BaSr2Ga3 (P-1) | SOGGA11 | average volume per atom: 40.9 Å³/atom
orthorhombic Ti2HfSiO8 (No. 35), at p = 6 GPa | HSE06 | average volume per atom: 10.0 Å³/atom
Tl2Ga3P3S3 (Pm) | PET-OMAD-S+D3(BJ) (machine-learned potential) | polycrystalline shear modulus in the Voigt-Reuss-Hill approximation: 19.10 GPa | polycrystalline Young's modulus (Hill): 50.41 GPa | Poisson's ratio (Hill): 0.319 | polycrystalline longitudinal sound velocity: 3.633 km/s | shear sound speed (polycrystalline): 1.872 km/s | Debye characteristic temperature from elastic data: 221.6 K
cubic ZnNiPtHf (No. 216), (111)-plane biaxial strain: +2%, cell clamped out of plane | HSE06 | mean density of states in a window of roughly ±0.2 eV centred on E_F: 0.459 states/eV per atom | ⟨v_F⟩: 6.488 10⁵ m/s | energy difference ΔE with respect to the unstrained lattice: 14.35 meV/atom | mean biaxial stress (tension positive): 7.070 GPa
tetragonal magnesium ditelluride (No. 140) | PBEsol | lowest zone-center optical phonon frequency (negative if imaginary): 30.73 cm^-1
GeSi3 (Pmma), +1% uniaxial strain along [100] | PBEsol | computed band gap E_g: 0.29 eV
ScYN2 (P4mm) | r2SCAN | formation energy from the elements: -2.01 eV atom⁻¹
tetragonal ScNaSe2 (No. 122) | PBEsol | total (electronic + ionic) dielectric constant: 8.9
Sn2Pb3S2Te3 (Cm) | PBEsol | average distance from the Pb site to its first coordination shell: 3.130 angstrom
trigonal BaCsSbBr6 (No. 149) | LDA (remark: doubtful: it relaxed to a cell whose proportions differ from the given one's by over 8%) | mean high-frequency relative permittivity: 3.558 | long-wavelength refractive index n_∞ averaged over polarisation directions: 1.886 | birefringence n_∥ − n_⊥ relative to the optic axis: -0.069
H2Hg2O3 (P-3m1) | BEEF-vdW | average volume per atom: 13.3 Å³/atom
rhombohedral CaMgO2 (No. 160), at p = 4 GPa | r2SCAN+D4 | computed min. direct gap: 4.138 eV
tetragonal Ag5ZrSb (No. 123) | r2SCAN+SOC | average volume per atom: 20.7 Å³/atom
monoclinic magnesium metaniobate (No. 14) | r2SCAN | computed min. direct gap: 3.465 eV [observed: MgNb2O6 (Pbcn): optical gap = 4.2 eV (single crystal, 15 K, optical absorption edge)]
trigonal SnHfS2Te2 (No. 156) | LDA | average volume per atom: 24.9 Å³/atom
tetragonal SnAg2MgSe4 (No. 111) | r2SCAN | computed band gap E_g: 0.39 eV